{"compound": "cubic CeLi2In", "space_group": "Fm-3m, no. 225", "method": "r2SCAN", "net magnetic moment [μB per atom]": 0.27}
{"compound": "monoclinic Pt2FeNi2Si2", "space_group": "C2/m, no. 12", "system": "120° spiral spin structure", "method": "r2SCAN", "net magnetic moment [μB per atom]": 0.00}
{"compound": "fct CoPt", "system": "uniaxial [001] strain of +0.5%", "method": "PBEsol", "net magnetic moment [μB per atom]": 1.09, "measured": "unstrained CoPt (P4/mmm): net moment 1.2 μB/atom"}
{"compound": "tetragonal Fe2Co2Al3Si", "space_group": "P4/mmm, no. 123", "system": "P4/mmm chemical order, 17% hetero-pairs", "method": "N12", "remark": "doubtful", "net magnetic moment [μB per atom]": 0.02}
{"compound": "Ba2CuGe2O7", "space_group": "P-421m", "method": "WC", "remark": "doubtful: the run may have ended in a false, metastable or unconverged electronic or spin state", "net magnetic moment [μB per atom]": 0.00}
{"compound": "hexagonal CoPdNi6", "space_group": "P-6m2, no. 187", "method": "PBEsol", "net magnetic moment [μB per atom]": 0.75}
{"compound": "hexagonal Pd3Co", "space_group": "P6_3/mmc, no. 194", "method": "PBEsol", "net magnetic moment [μB per atom]": 0.79, "measured": "Pd3Co (phase not stated): saturation moment per atom 0.84 μB"}
{"compound": "hexagonal MnO", "space_group": "P6_3mc, no. 186", "method": "LDA", "net magnetic moment [μB per atom]": 2.47}
{"compound": "tetragonal MnPd", "space_group": "P4/mmm, no. 123", "system": "P = 3 GPa", "method": "PBEsol", "remark": "not the ground state", "net magnetic moment [μB per atom]": 2.15}
{"compound": "rhombohedral CoIr2Pd3", "space_group": "R32, no. 155", "system": "at the lattice parameters of CoNi2Pd3", "method": "r2SCAN", "net magnetic moment [μB per atom]": 0.56}
{"compound": "monoclinic RhMn3Ag2", "space_group": "Pm, no. 6", "method": "r2SCAN", "net magnetic moment [μB per atom]": 0.67}
{"compound": "SbNiO3", "space_group": "Pnma", "method": "HSE06", "remark": "not the ground state", "net magnetic moment [μB per atom]": 0.34}
{"compound": "MnNi2Bi3S6", "space_group": "C2/m", "method": "PBEsol", "net magnetic moment [μB per atom]": 0.10}
{"compound": "stannite Cu2CoSnS4", "method": "LDA", "remark": "not the ground state", "net magnetic moment [μB per atom]": 0.32}
{"compound": "trigonal Zr2Nb3CrN6", "space_group": "P3m1, no. 156", "system": "ferromagnetic", "method": "r2SCAN", "net magnetic moment [μB per atom]": 0.21}
{"compound": "orthorhombic Fe4PtPdNi2", "space_group": "Cmmm, no. 65", "system": "P = 10 GPa", "method": "HSE03", "net magnetic moment [μB per atom]": 1.80}